Relaxed structures from a DFT study of interstitial Co in BeO (P63mc)

They can include metastable forms and reference structures, such as a clean host or a free molecule. Learned potentials proposed many of the starting structures, and made any amorphous part.

A periodic cell (Be52CoO52, charge +3, net moment 2 μB), relaxed in r2SCAN with forces of up to 0.31 eV/Å left:
105
Lattice="6.7271 6.991 0 -2.6908 9.3213 0 4.0363 2.3303 8.741" pbc="T T T"
Be 1.37 3.927 0.014
Be 0.002 6.207 0.017
Be 2.678 6.228 0.013
Be 1.361 8.55 0.021
Be 3.998 8.572 0.039
Be 2.688 10.872 0.023
Be 5.354 10.919 0.013
Be 1.342 13.192 0.021
Be 0.043 10.886 0.052
Be 4.026 13.154 0.057
Co 4.044 16.155 0.687
O 6.731 8.466 1.627
O 1.344 3.878 1.661
O 4.036 3.885 1.668
O 0 6.215 1.655
O 2.701 6.215 1.651
O 1.338 8.545 1.667
O 4.035 8.549 1.674
O 0.007 10.869 1.695
O 2.689 10.871 1.682
O 5.388 10.87 1.662
O 4.033 13.199 1.691
O 5.408 6.229 1.824
O -1.356 8.552 1.853
Be 2.694 3.119 2.203
Be 1.351 5.45 2.196
Be 4.004 5.42 2.199
Be 0.031 7.737 2.209
Be 2.678 7.76 2.198
Be 1.362 10.087 2.207
Be 4.035 10.108 2.205
Be 6.731 10.19 2.218
Be 2.679 12.417 2.206
Be 5.397 12.427 2.209
Be 5.275 7.795 2.324
Be -1.24 10.115 2.339
Be 4.042 14.634 2.38
O 1.344 5.439 3.838
O 4.035 5.445 3.848
O 2.689 7.768 3.839
O 6.732 10.095 3.823
O 5.386 12.427 3.85
O 2.694 3.107 3.867
O 0.005 7.758 3.857
O 5.376 7.785 3.89
O 8.083 7.787 3.924
O 1.345 10.107 3.913
O 4.034 10.102 3.866
O 2.694 12.421 3.875
O 4.034 14.731 3.933
Be 4.039 3.909 4.345
Be 2.713 10.879 4.32
Be 1.34 3.905 4.363
Be 2.68 6.218 4.372
Be 5.375 6.215 4.409
Be 1.345 8.506 4.359
Be 4.015 8.538 4.39
Be 6.708 8.568 4.398
Be -0.005 10.901 4.367
Be 5.396 10.885 4.366
Be 4.056 13.179 4.414
Be 6.732 13.198 4.39
Be 5.395 15.507 4.405
O 4.04 3.925 6.01
O 2.679 6.228 6.026
O 5.389 6.222 6.044
O 1.336 8.527 6.022
O 4.029 8.523 6.022
O 6.697 8.561 6.025
O 5.418 10.879 6.009
O 8.073 10.892 6.019
O 6.722 13.204 6.044
O 5.374 15.507 6.036
O 9.401 8.552 6.149
O 4.039 13.191 6.054
O 2.71 10.872 6.15
Be 1.344 10.034 6.327
Be 2.691 3.226 6.457
Be 4.029 5.512 6.524
Be 7.917 7.683 6.494
Be 4.195 10.016 6.487
Be 2.684 12.525 6.459
Be 2.686 7.759 6.571
Be 5.369 7.761 6.577
Be 6.746 10.111 6.57
Be 5.399 12.425 6.578
Be 8.063 12.45 6.567
Be 4.029 14.745 6.58
Be 6.715 14.734 6.58
Be 9.294 8.504 7.885
Be 2.812 10.817 7.877
O 8.015 7.737 8.147
O 4.1 10.073 8.146
O 6.717 5.418 8.234
O 4.031 5.532 8.185
O 2.673 7.796 8.223
O 5.383 7.781 8.22
O 6.749 10.107 8.219
O 9.444 10.117 8.17
O 2.649 12.426 8.194
O 5.373 12.424 8.232
O 8.076 12.431 8.227
O 6.727 14.763 8.232
O 8.067 17.086 8.19
Be 4.025 4.104 8.622

A periodic cell (Be52CoO52, charge +1, net moment 2 μB), relaxed in r2SCAN with forces of up to 0.36 eV/Å left:
105
Lattice="6.7271 6.991 0 -2.6908 9.3213 0 4.0363 2.3303 8.741" pbc="T T T"
Be 1.349 3.872 0.005
Be 0.028 10.877 0.002
Be 2.698 10.874 0.002
Be 5.377 10.873 0.006
Be 1.323 13.166 0.005
Be 4.032 13.176 0.006
Co 6.728 7.255 0.619
O 0.004 6.208 1.643
O 2.686 6.212 1.647
O 1.355 8.54 1.644
O 4.037 8.548 1.649
O 5.385 10.884 1.646
O 1.345 3.887 1.65
O 4.026 3.874 1.659
O 5.337 6.189 1.677
O -1.301 8.517 1.674
O 0.002 10.87 1.657
O 2.693 10.874 1.653
O 4.03 13.2 1.651
O 6.729 8.604 1.988
Be 2.68 3.105 2.187
Be 1.344 5.435 2.181
Be 4 5.42 2.201
Be 0.038 7.747 2.203
Be 2.693 7.767 2.184
Be 1.355 10.09 2.183
Be 4.045 10.105 2.182
Be 6.725 10.137 2.23
Be 2.684 12.42 2.184
Be 5.387 12.426 2.182
Be 4.037 14.712 2.222
Be 5.336 7.84 2.309
Be -1.302 10.16 2.312
O 1.346 5.444 3.826
O 0.007 7.759 3.841
O 2.689 7.771 3.83
O 1.35 10.092 3.83
O 4.042 10.098 3.831
O 2.683 12.43 3.849
O 5.38 12.432 3.826
O 4.038 14.76 3.836
O 2.695 3.105 3.855
O 4.028 5.423 3.857
O 5.347 7.756 3.903
O 8.101 7.752 3.909
O 6.724 10.141 3.886
Be 2.697 10.856 4.343
Be 1.333 3.904 4.363
Be 4.033 3.881 4.35
Be 2.674 6.225 4.351
Be 5.385 6.212 4.372
Be 1.346 8.538 4.364
Be 4.018 8.547 4.39
Be 6.721 8.562 4.366
Be 0.016 10.862 4.377
Be 5.381 10.886 4.378
Be 4.051 13.206 4.351
Be 6.727 13.201 4.366
Be 5.393 15.519 4.385
O 2.674 6.235 5.996
O 5.4 6.22 6.008
O 1.34 8.542 6.016
O 4.028 8.535 6.028
O 9.417 8.522 6.015
O 6.724 8.552 6.026
O 2.7 10.846 5.995
O 5.375 10.88 6.024
O 8.051 10.892 5.999
O 4.065 13.207 5.987
O 6.729 13.204 6.017
O 5.383 15.516 6.026
O 4.038 3.888 6.118
Be 2.792 12.375 6.448
Be 4.032 5.569 6.474
Be 8.043 7.74 6.521
Be 1.347 10.08 6.523
Be 4.061 10.073 6.528
Be 6.715 10.102 6.55
Be 9.319 10.053 6.455
Be 8.064 12.438 6.55
Be 4.044 14.749 6.55
Be 2.677 7.779 6.558
Be 5.389 7.776 6.551
Be 5.401 12.427 6.555
Be 6.728 14.75 6.556
Be 4.038 3.974 7.911
O 4.033 5.495 8.127
O 9.312 10.093 8.078
O 2.799 12.414 8.075
O 6.719 5.416 8.201
O 5.382 7.747 8.203
O 8.012 7.715 8.181
O 2.684 7.766 8.208
O 4.095 10.049 8.181
O 6.729 10.091 8.206
O 5.399 12.425 8.21
O 8.076 12.434 8.201
O 6.722 14.756 8.211
O 8.072 17.074 8.187
Be 9.276 8.429 8.669
Be 4.051 8.503 8.74
Be 6.696 8.538 8.739
Be 2.829 10.755 8.672
Be 5.412 10.872 8.739
Be 8.049 10.894 8.739

A periodic cell (Be52CoO52, charge -3), relaxed in r2SCAN with forces of up to 0.54 eV/Å left:
105
Lattice="6.7271 6.991 0 -2.6908 9.3213 0 4.0363 2.3303 8.741" pbc="T T T"
Be 1.317 8.564 0.003
Be -0.008 1.121 0.19
Co 4.035 15.757 1.305
O 3.986 3.817 1.631
O 1.39 3.966 1.636
O 0.058 6.162 1.629
O 4.057 8.572 1.609
O 6.733 8.922 1.644
O 2.657 10.837 1.646
O -0.027 10.863 1.604
O 5.357 10.944 1.644
O 2.731 6.232 1.651
O 1.345 8.516 1.653
O 4.007 13.055 1.656
Be 1.173 0.872 2.061
Be 2.653 3.074 2.142
Be 5.554 7.864 2.075
Be 1.39 5.458 2.168
Be 2.76 7.778 2.172
Be 1.294 10.072 2.156
Be 4.05 10.106 2.155
Be 6.732 10.293 2.184
Be 2.642 12.38 2.164
Be 5.393 12.438 2.17
Be 3.945 5.321 2.282
Be 0.099 7.642 2.285
O 5.343 5.789 2.368
O 5.409 15.061 2.356
Be 4.009 14.348 2.586
O 2.658 3.082 3.803
O 1.326 5.439 3.826
O 2.751 7.776 3.824
O 5.395 7.83 3.828
O 8.061 7.805 3.808
O 1.339 10.082 3.808
O 4.04 10.116 3.813
O 6.717 10.157 3.844
O 2.672 12.415 3.828
O 5.392 12.431 3.849
O 3.841 5.37 3.947
Be 5.337 6.172 4.032
O 0.186 7.69 3.954
Be 5.419 15.481 3.97
O 4.034 14.635 4.157
Be 1.33 3.903 4.34
Be 6.734 8.549 4.343
Be -0.037 10.858 4.324
Be 2.681 10.868 4.33
Be 3.989 3.871 4.371
Be 2.642 6.224 4.416
Be 1.413 8.529 4.386
Be 4.08 8.55 4.357
Be 5.384 10.884 4.37
Be 6.747 13.19 4.423
Be 4.049 13.136 4.488
O 9.415 8.577 5.949
O 4.037 3.91 5.958
O 2.651 6.257 6.037
O 5.369 6.261 6.036
O 1.379 8.543 5.99
O 4.04 8.575 6.016
O 6.741 8.58 6.008
O 2.698 10.889 5.954
O 5.376 10.883 6.019
O 8.039 10.924 5.956
O 4.08 13.171 6.051
O 6.718 13.202 6.055
O 5.419 15.575 6.077
Be 2.681 3.178 6.44
Be 1.339 10.094 6.447
Be 5.396 7.771 6.534
Be 8.089 7.773 6.529
Be 4.025 10.119 6.55
Be 6.73 10.114 6.541
Be 2.686 12.49 6.47
Be 4.045 14.823 6.47
Be 6.714 14.797 6.538
Be 4.062 5.492 6.572
Be 2.698 7.797 6.571
Be 5.387 12.43 6.59
Be 8.071 12.458 6.57
O 9.331 10.256 7.969
O 2.748 12.583 7.991
O 8.06 17.018 7.988
O 4.034 5.615 8.149
O 6.739 5.499 8.186
O 2.692 7.827 8.205
O 8.098 7.836 8.205
O 5.411 7.851 8.192
O 6.716 10.146 8.194
O 4.014 10.157 8.194
O 5.387 12.447 8.219
O 8.06 12.488 8.205
O 6.726 14.771 8.21
Be 9.499 8.75 8.537
Be 2.598 11.078 8.546
Be 5.363 6.254 8.687
Be 4.039 8.594 8.726
Be 6.765 8.586 8.729
Be 8.092 10.925 8.694
Be 6.72 13.232 8.739
Be 9.456 13.241 8.718
Be 4.006 13.263 8.681
Be 5.385 15.584 8.712
Be 8.064 15.587 8.717

A periodic cell (Be52CoO52, charge +3), relaxed in r2SCAN with forces of up to 0.34 eV/Å left:
105
Lattice="6.7271 6.991 0 -2.6908 9.3213 0 4.0363 2.3303 8.741" pbc="T T T"
Be 1.345 3.902 0.039
Be 0.004 6.206 0.035
Be 2.671 6.226 0.035
Be 1.359 8.545 0.034
Be 4.019 8.561 0.017
Be 0.005 10.887 0.012
Be 2.683 10.862 0.024
Be 5.37 10.876 0.037
Be 1.335 13.195 0.037
Be 4.036 13.128 0.053
Be -0.007 1.654 0.215
Be 5.29 6.196 0.154
Be -1.255 8.522 0.155
O 1.343 3.888 1.703
O 4.029 3.872 1.736
O -0.002 6.216 1.671
O 2.692 6.22 1.673
O 5.375 6.203 1.728
O -1.343 8.533 1.727
O 1.345 8.54 1.675
O 4.04 8.544 1.674
O -0.011 10.878 1.695
O 2.687 10.88 1.692
O 5.372 10.879 1.676
O 4.029 13.211 1.682
O 6.722 8.571 1.781
Be 2.66 3.102 2.151
Be 1.345 5.462 2.195
Be 4.016 5.463 2.215
Be 0.009 7.751 2.23
Be 2.697 7.768 2.204
Be -1.357 10.096 2.238
Be 1.34 10.076 2.168
Be 4.045 10.087 2.196
Be 6.704 10.122 2.242
Be 2.705 12.421 2.153
Be 5.403 12.422 2.196
Be 4.036 14.769 2.235
Be 5.368 7.78 2.256
O 1.342 5.47 3.845
O 1.34 10.068 3.844
O 5.405 12.427 3.841
O 4.035 5.454 3.861
O -0.008 7.764 3.87
O 2.698 7.761 3.858
O 5.375 7.772 3.894
O 8.077 7.775 3.89
O 4.021 10.091 3.865
O 6.685 10.111 3.87
O 4.046 14.789 3.865
O 2.665 3.111 3.982
O 2.711 12.431 3.977
Be 4.034 3.948 4.176
Be 1.186 3.981 4.324
Be 0.006 10.791 4.286
Be 2.68 10.783 4.274
Be 4.19 13.294 4.323
Be 2.687 6.228 4.401
Be 5.388 6.238 4.417
Be 1.348 8.477 4.353
Be 4.034 8.533 4.41
Be 6.71 8.552 4.412
Be 5.353 10.878 4.405
Be 6.733 13.219 4.402
Be 5.391 15.55 4.416
Be 2.565 3.179 5.725
Be 2.813 12.497 5.723
O 4.038 3.888 6.012
O 1.344 8.446 6.016
O 2.64 10.892 6.049
O 8.005 10.914 5.981
O 4.097 13.248 5.982
O 2.704 6.191 6.056
O 5.379 6.211 6.064
O 4.022 8.556 6.065
O 6.735 8.553 6.063
O 9.463 8.565 6.055
O 5.35 10.879 6.054
O 6.72 13.196 6.055
O 5.392 15.56 6.071
Be 1.344 9.859 6.481
Be 4.043 5.486 6.634
Be 2.715 7.725 6.59
Be 5.38 7.774 6.594
Be 8.022 7.761 6.636
Be 4.076 10.082 6.629
Be 6.706 10.1 6.59
Be 5.39 12.42 6.592
Be 8.067 12.444 6.591
Be 6.697 14.716 6.591
Be 4.036 14.782 6.595
Co 1.344 11.769 7.204
O 6.723 5.434 8.245
O 2.679 7.774 8.235
O 5.38 7.771 8.238
O 4.034 10.103 8.25
O 6.738 10.105 8.226
O 5.362 12.432 8.237
O 8.069 12.424 8.231
O 6.725 14.763 8.249
O 8.07 17.147 8.198
O 4.036 5.441 8.265
O 8.069 7.765 8.265
O 9.492 10.077 8.387
O 2.613 12.409 8.393

A periodic cell (Be52CoO52, charge -3), relaxed in r2SCAN with forces of up to 0.37 eV/Å left:
105
Lattice="6.7271 6.991 0 -2.6908 9.3213 0 4.0363 2.3303 8.741" pbc="T T T"
Be 1.358 3.834 0.059
Be 2.647 6.266 0.115
Be 5.426 6.286 0.063
Be -0.016 10.81 0.062
O -0.021 6.142 1.581
O -1.355 8.497 1.594
O 1.363 8.508 1.599
O 4.032 8.529 1.632
O 6.717 8.554 1.597
O 2.681 10.837 1.63
O 5.361 10.838 1.63
O 4.022 13.149 1.599
O 1.295 3.873 1.715
O 4.04 3.864 1.732
O 2.639 6.205 1.703
O 5.407 6.234 1.678
O 0.005 10.751 1.705
Be 2.704 3.057 2.119
Be 0.032 7.692 2.059
Be -1.375 10.075 2.144
Be 5.365 12.393 2.141
Be 4.014 14.702 2.101
Be 1.321 5.404 2.21
Be 4.018 5.382 2.158
Be 5.386 7.772 2.182
Be 1.35 10.033 2.201
Be 4.017 10.069 2.179
Be 6.713 10.085 2.194
Be 2.647 12.403 2.155
Be 2.687 7.743 2.253
O 0.046 7.571 3.591
O 7.943 7.822 3.697
O 3.963 14.643 3.684
O 2.671 3.036 3.844
O 1.35 5.379 3.838
O 4.009 5.37 3.793
O 2.795 7.682 3.811
O 5.386 7.763 3.799
O 1.381 10.067 3.797
O 4.036 10.065 3.826
O 6.692 10.108 3.824
O 2.688 12.359 3.825
O 5.367 12.383 3.792
Be 5.406 15.307 4.103
Be 4.011 3.817 4.32
Be 2.699 6.205 4.343
Be 5.331 6.184 4.258
Be 4.015 13.143 4.312
Be 6.741 13.156 4.334
Be 1.359 3.833 4.35
Be 4.021 8.483 4.386
Be 6.699 8.549 4.353
Be -0.043 10.689 4.357
Be 2.674 10.808 4.364
Be 5.357 10.858 4.355
Be 0.81 8.685 4.587
Co 5.853 16.167 5.682
O 5.289 6.154 5.834
O 4.043 3.849 5.999
O 2.715 6.16 6.009
O 4.117 8.511 6.026
O 6.672 8.742 5.991
O 2.686 10.85 6.013
O 5.342 10.925 6.002
O 8.081 10.883 6.019
O 6.775 13.131 5.991
O 4.034 13.21 5.967
Be 4.211 14.881 6.024
O 1.564 8.474 6.076
O 9.389 8.598 6.127
Be 4.066 5.405 6.491
Be 2.817 7.716 6.528
Be 4.038 10.048 6.525
Be 6.678 10.203 6.533
Be 2.703 12.418 6.529
Be 8.1 12.416 6.535
Be 5.371 12.479 6.527
Be 6.851 14.722 6.502
Be 2.703 3.129 6.558
Be 5.619 7.595 6.595
Be 1.311 10.017 6.567
Be 7.85 8.119 6.907
O 7.18 6.7 6.982
O 4.045 5.439 8.174
O 2.705 7.726 8.2
O 4.035 10.069 8.184
O 6.705 10.14 8.198
O 9.443 10.158 8.211
O 2.68 12.38 8.184
O 5.367 12.417 8.184
O 8.068 12.427 8.197
O 6.708 14.723 8.187
O 8.06 17.067 8.222
O 5.39 7.752 8.256
Be 5.206 15.54 8.332
O 8.098 8.029 8.457
O 6.636 5.292 8.592
Be 4.059 3.907 8.708
Be 4.039 8.491 8.702
Be 2.683 10.838 8.699
Be 5.374 10.882 8.716
Be 8.069 10.886 8.739
Be 6.698 13.21 8.726
Be 9.422 13.184 8.716
Be 8.037 15.49 8.697

A periodic cell (Be52CoO52, charge -3), relaxed in r2SCAN with forces of up to 0.34 eV/Å left:
105
Lattice="6.7271 6.991 0 -2.6908 9.3213 0 4.0363 2.3303 8.741" pbc="T T T"
Be -0.061 1.62 0.018
Be 1.295 3.932 0.022
Be 2.747 6.112 0.029
Be -0.01 6.184 0.034
Be 4.067 8.526 0.009
Be -1.276 8.643 0.018
Be 5.324 10.896 0.003
Be -0.054 11.017 0.014
Be 2.538 10.386 0.069
Be 1.901 8.397 0.443
O 1.342 3.885 1.677
O 4.059 3.873 1.653
O 2.742 6.141 1.698
O 0.002 6.157 1.695
O 5.405 6.216 1.665
O 4.053 8.507 1.703
O -1.308 8.562 1.696
O 6.713 8.555 1.687
Be 1.351 9.946 1.715
O -0.017 10.928 1.681
O 2.736 10.895 1.678
O 5.373 10.86 1.667
O 4.072 13.238 1.668
O 1.424 8.273 1.931
Be 2.722 3.109 2.213
Be 1.365 5.413 2.217
Be 4.084 5.393 2.204
Be -0.002 7.706 2.248
Be 5.407 7.762 2.218
Be -1.316 10.117 2.199
Be 4.018 10.089 2.208
Be 6.734 10.096 2.195
Be 2.706 12.411 2.153
Be 5.375 12.412 2.192
Be 4.069 14.78 2.187
Be 2.785 7.652 2.361
O 1.381 5.427 3.848
O 4.067 5.433 3.849
O 4.051 10.082 3.834
O 6.765 10.084 3.817
O 2.694 12.429 3.807
O 5.391 12.418 3.825
O 4.043 14.79 3.818
O 2.709 3.112 3.851
O 2.762 7.727 3.943
O -0.018 7.751 3.88
O 5.409 7.77 3.861
O 8.088 7.769 3.854
O 1.341 10.075 3.885
Be 2.657 10.859 4.339
Be 4.012 13.222 4.321
Be 1.368 3.87 4.395
Be 4.064 3.873 4.426
Be 2.725 6.19 4.438
Be 5.395 6.218 4.399
Be 6.757 8.543 4.395
Be 1.361 8.565 4.385
Be 4.07 8.559 4.441
Be 0.049 10.858 4.37
Be 5.407 10.851 4.35
Be 6.753 13.204 4.372
Be 5.392 15.535 4.4
O 5.496 10.803 5.906
O 4.01 13.319 5.887
O 3.978 3.938 6.006
O 5.372 6.242 6.03
O 6.749 8.519 6.035
O 1.38 8.563 6.029
O 4.065 8.555 6.046
O 9.424 8.555 6.04
O 2.663 10.866 5.955
O 8.088 10.87 6.031
O 6.807 13.225 5.95
O 5.387 15.554 6.029
O 2.703 6.221 6.053
Be 5.37 12.584 6.451
Be 2.738 3.127 6.561
Be 4.041 5.419 6.574
Be 2.711 7.796 6.574
Be 5.378 7.789 6.582
Be 8.103 7.769 6.578
Be 1.376 10.125 6.56
Be 6.749 10.085 6.579
Be 4.052 10.256 6.614
Be 8.073 12.431 6.561
Be 4.036 14.789 6.578
Be 6.759 14.777 6.628
Be 3.113 12.235 6.748
O 5.448 13.264 7.895
Co 4.768 11.607 8.115
O 3.988 5.494 8.238
O 6.631 5.601 8.225
O 2.687 7.755 8.227
O 5.379 7.788 8.242
O 8.112 7.765 8.22
O 3.916 9.936 8.236
O 6.894 9.913 8.242
O 9.425 10.12 8.227
O 8.09 12.391 8.195
O 6.831 15.044 8.173
O 8.119 17.197 8.221
O 2.556 12.598 8.262
Be 9.449 8.565 8.733
Be 5.441 15.523 8.712
Be 8.113 15.623 8.733

A periodic cell (Be52CoO52, charge +2, net moment 3 μB), relaxed in r2SCAN with forces of up to 0.25 eV/Å left:
105
Lattice="6.7271 6.991 0 -2.6908 9.3213 0 4.0363 2.3303 8.741" pbc="T T T"
Be 1.356 3.921 0.008
Be -0.012 6.216 0.011
Be 2.639 6.224 0.009
Be 1.348 8.551 0.015
Be 4.003 8.573 0.023
Be 0.033 10.885 0.016
Be 2.687 10.872 0.012
Be 5.354 10.921 0.011
Be 1.322 13.173 0.011
Be 4.025 13.17 0.015
Co 4.281 16.171 0.677
O 5.374 6.202 1.649
O 6.739 8.561 1.65
O 1.346 3.89 1.653
O 4.034 3.882 1.661
O -0.001 6.222 1.655
O 2.689 6.215 1.652
O 1.341 8.54 1.661
O 4.034 8.554 1.663
O 0.002 10.871 1.671
O 2.688 10.873 1.668
O 5.383 10.882 1.658
O 4.031 13.206 1.669
O -1.32 8.529 1.964
Be 2.689 3.119 2.194
Be 1.342 5.442 2.194
Be 3.996 5.418 2.204
Be 0.043 7.738 2.247
Be 2.683 7.765 2.192
Be 1.358 10.088 2.201
Be 4.034 10.113 2.197
Be 6.735 10.146 2.204
Be 2.68 12.415 2.199
Be 5.393 12.43 2.198
Be 5.319 7.807 2.254
Be -1.236 10.142 2.364
Be 4.048 14.64 2.363
O 2.692 3.113 3.84
O 1.345 5.433 3.839
O 4.033 5.443 3.836
O 2.693 7.767 3.831
O 5.386 7.768 3.846
O 6.731 10.102 3.833
O 5.386 12.431 3.84
O 0.023 7.747 3.886
O 8.08 7.796 3.928
O 1.349 10.1 3.871
O 4.037 10.1 3.858
O 2.689 12.417 3.868
O 4.014 14.735 3.924
Be 2.697 10.867 4.341
Be 1.346 3.892 4.374
Be 4.025 3.899 4.353
Be 2.678 6.218 4.369
Be 5.369 6.215 4.4
Be 1.351 8.522 4.374
Be 4.027 8.53 4.364
Be 6.716 8.565 4.401
Be 0.006 10.902 4.394
Be 5.4 10.886 4.358
Be 4.051 13.184 4.398
Be 6.736 13.195 4.396
Be 5.396 15.521 4.403
O 4.022 3.912 6.012
O 2.679 6.226 6.017
O 5.383 6.218 6.034
O 1.337 8.528 6.016
O 4.04 8.518 6.001
O 6.707 8.556 6.033
O 9.398 8.558 6.034
O 5.416 10.88 6.003
O 8.081 10.88 6.031
O 4.054 13.208 6.026
O 6.726 13.196 6.042
O 5.381 15.531 6.042
O 2.698 10.87 6.125
Be 2.691 12.545 6.448
Be 2.681 3.125 6.519
Be 4.021 5.49 6.522
Be 8.024 7.755 6.525
Be 1.246 10.036 6.451
Be 4.185 10.015 6.464
Be 2.682 7.764 6.553
Be 5.381 7.757 6.566
Be 6.75 10.105 6.565
Be 5.398 12.426 6.567
Be 8.071 12.435 6.562
Be 6.717 14.738 6.565
Be 4.04 14.766 6.566
Be 2.792 10.815 7.795
O 4.085 10.075 8.129
O 2.705 12.471 8.118
O 8.035 17.053 8.122
O 6.712 5.426 8.221
O 4.021 5.529 8.179
O 7.988 7.732 8.182
O 2.675 7.792 8.209
O 5.362 7.78 8.211
O 6.735 10.104 8.219
O 9.433 10.097 8.217
O 5.379 12.423 8.219
O 8.076 12.434 8.22
O 6.717 14.756 8.223
Be 3.99 4.097 8.649
Be 9.214 8.481 8.643

A periodic cell (Be112CoO112, charge +3), relaxed in r2SCAN with forces of up to 0.39 eV/Å left:
225
Lattice="-1.3454 11.6517 -4.3705 -9.4179 6.991 4.3705 9.4179 -2.3303 8.741" pbc="T T T"
O -1.347 8.55 -2.721
O -2.694 10.869 -2.719
O -0.005 10.873 -2.716
O -4.04 13.198 -2.716
Be -1.35 10.096 -2.182
Be -2.699 12.417 -2.184
O -0.008 3.106 -0.535
O -1.372 5.432 -0.548
O -2.705 7.758 -0.544
O -0.014 7.757 -0.537
O -4.038 10.093 -0.533
O -1.351 10.092 -0.53
O 1.331 10.078 -0.543
O -5.382 12.421 -0.533
O -2.692 12.421 -0.533
O -6.732 14.745 -0.514
Be 2.689 10.781 -0.057
Be -0.006 1.549 -0.004
Be -1.337 3.885 0.006
Be -2.677 6.233 -0.007
Be -0.011 6.212 -0.009
Be -1.349 8.54 -0.001
Be 1.334 8.517 -0.011
Be -4.032 8.559 0.018
Be -0.014 10.846 -0.002
Be -5.383 10.872 0.007
Be -2.696 10.87 0.004
Be -6.72 13.193 0.015
Be -4.042 13.193 0.01
Be -1.37 13.196 -0.004
Be -8.074 15.528 0.015
Be -5.388 15.523 0.015
Be -9.422 17.868 0.007
O -0.009 1.546 1.648
O -1.36 3.88 1.646
O -2.704 6.205 1.645
O -0.018 6.205 1.638
O 2.685 6.212 1.64
O -1.353 8.54 1.649
O 1.329 8.519 1.645
O 4.044 8.52 1.646
O 2.689 10.766 1.607
O -9.413 13.197 1.649
O -4.038 3.86 1.704
O 1.338 3.88 1.664
O -6.73 8.547 1.665
O -4.04 8.546 1.666
O -8.076 10.871 1.654
O -5.384 10.871 1.66
O -2.69 10.874 1.658
O 0.01 10.883 1.658
O -6.727 13.197 1.659
O -4.035 13.199 1.658
O -1.331 13.208 1.65
O -8.077 15.526 1.653
O -5.386 15.525 1.654
O -5.385 6.24 1.759
Be 2.659 3.102 2.102
Be 4.033 5.478 2.143
Be 1.317 0.758 2.164
Be -2.684 3.086 2.22
Be -0.03 3.094 2.161
Be -4.032 5.438 2.233
Be -1.355 5.432 2.184
Be 1.331 5.458 2.154
Be -5.385 7.798 2.24
Be -2.697 7.765 2.189
Be -0.017 7.753 2.178
Be 2.685 7.761 2.177
Be 1.311 10.036 2.182
Be 4.066 10.037 2.183
Be -6.73 10.102 2.188
Be -4.039 10.101 2.188
Be -1.358 10.087 2.184
Be -8.068 12.425 2.187
Be -5.384 12.425 2.187
Be -2.702 12.423 2.183
Be -0.053 12.408 2.221
Be -9.418 14.755 2.185
Be -6.73 14.75 2.187
Be -4.045 14.752 2.186
Be -8.085 17.07 2.174
O 4.034 0.736 3.815
O 1.338 0.764 3.836
O -0.041 3.098 3.809
O -1.354 5.434 3.836
O 1.328 5.468 3.807
O 4.034 5.463 3.812
O -8.074 7.769 3.84
O -2.697 7.765 3.841
O -0.009 7.773 3.831
O 2.688 7.77 3.833
O 5.383 7.77 3.834
O -1.345 10.099 3.837
O 1.349 10.101 3.829
O 4.031 10.099 3.831
O -8.083 12.423 3.84
O -5.382 12.42 3.847
O -2.684 12.428 3.835
O 0.004 12.431 3.847
O -4.027 14.75 3.834
O -6.729 14.75 3.838
O -2.699 3.094 3.85
O -6.737 5.433 3.86
O -4.035 5.43 3.86
O -5.386 7.78 3.877
O -6.73 10.1 3.856
O -4.037 10.101 3.857
O 2.667 3.105 3.952
O 5.4 3.104 3.951
Be 4.034 3.953 4.123
Be 2.687 1.452 4.234
Be 5.382 1.451 4.235
Be 1.17 3.977 4.281
Be -1.385 3.884 4.375
Be -5.385 6.204 4.376
Be -2.695 6.21 4.376
Be -0.03 6.239 4.367
Be 2.673 6.24 4.365
Be 5.395 6.242 4.368
Be -6.739 8.544 4.368
Be -4.032 8.543 4.368
Be -1.351 8.542 4.363
Be 1.336 8.531 4.371
Be 4.039 8.53 4.374
Be 6.731 8.547 4.372
Be 2.691 10.773 4.403
Be -8.084 10.878 4.358
Be -5.384 10.877 4.356
Be -2.685 10.879 4.36
Be -0.008 10.86 4.378
Be 5.391 10.855 4.386
Be -6.734 13.202 4.357
Be -4.035 13.204 4.358
Be -1.359 13.212 4.376
Be -5.376 15.508 4.36
Be -2.691 15.533 4.368
Be 1.257 13.181 4.501
Be 2.565 3.175 5.677
Be 5.503 3.175 5.678
O 1.277 3.922 5.94
O 6.792 3.92 5.94
O 6.713 -0.769 6.026
O 2.741 1.568 6.011
O 5.327 1.568 6.011
O -1.356 3.879 6.021
O 4.034 3.888 5.976
O -5.384 6.202 6.024
O -2.691 6.209 6.024
O -0.005 6.22 6.018
O 2.693 6.204 6.017
O 5.373 6.202 6.019
O -6.736 8.547 6.05
O -4.032 8.546 6.05
O -1.345 8.539 6.017
O 1.345 8.542 6.017
O 4.034 8.539 6.019
O -2.689 10.873 6.036
O 0.005 10.873 6.017
O 2.691 10.876 6.008
O -4.034 13.204 6.011
O -1.34 13.206 6.016
O -2.688 15.533 6.017
O -5.384 10.862 6.082
O 1.34 13.183 6.074
Be 4.034 0.528 6.452
Be -4.031 5.417 6.544
Be -5.384 7.737 6.504
Be -2.668 7.747 6.535
Be -4.01 10.092 6.474
Be -1.322 10.083 6.533
Be -2.687 12.45 6.53
Be -4.027 14.754 6.549
Be 6.775 0.753 6.594
Be -0.03 3.105 6.555
Be 8.097 3.101 6.555
Be -1.348 5.432 6.554
Be 1.334 5.464 6.555
Be 4.033 5.499 6.6
Be 6.734 5.463 6.557
Be 0.002 7.766 6.556
Be 2.687 7.777 6.56
Be 5.383 7.776 6.56
Be 1.344 10.089 6.563
Be 4.042 10.088 6.567
Be -0.016 12.414 6.589
Be 2.688 12.41 6.605
Be -1.343 14.762 6.555
Co 4.034 2.44 7.185
O 8.068 -1.554 8.202
O 4.034 0.829 8.16
O 6.718 0.774 8.219
O 0.018 3.107 8.194
O -4.026 5.417 8.198
O -1.342 5.432 8.207
O 1.351 5.43 8.196
O 4.033 5.435 8.23
O -2.687 7.754 8.207
O 0.001 7.761 8.208
O 2.69 7.762 8.207
O -1.31 10.087 8.181
O 1.357 10.092 8.205
O -0.007 12.421 8.222
O -2.681 12.459 8.179
O -1.343 14.769 8.203
O 2.765 3.083 8.361
O 5.301 3.081 8.361
Be 1.324 3.906 8.735
Be -2.681 6.185 8.738
Be -0.002 6.211 8.743
Be -1.325 8.534 8.737
Be 1.35 8.541 8.744
Be 0.037 10.87 8.747
Be -2.521 10.968 8.653
Be -1.327 13.236 8.745
Be 2.681 6.229 8.758
Be 5.465 1.527 8.872
Be 4.033 3.982 8.933
O 1.351 3.879 10.386
O -0.003 6.211 10.393
O -1.365 8.542 10.39
Be -1.336 5.427 10.925
Be 1.345 5.437 10.93
Be 0.009 7.761 10.925
Be 2.679 3.109 10.974
